Q: What does LDA (VWN) give for NaCl-type SrO (-2.4% uniaxial strain along [111])?
A: The computed direct band gap is 3.202 eV.
In experiments on SrO (Fm-3m), the smallest direct gap is 5.79 eV (at X, at an unstated temperature, by optical measurements, on a single crystal).

Task: estimate the RS-DDH result for ordered AlP0.75As0.25 (R3m) (-1.5% biaxial strain in the (0001) plane, other dimensions held).
Answer: computed direct band gap 3.010 eV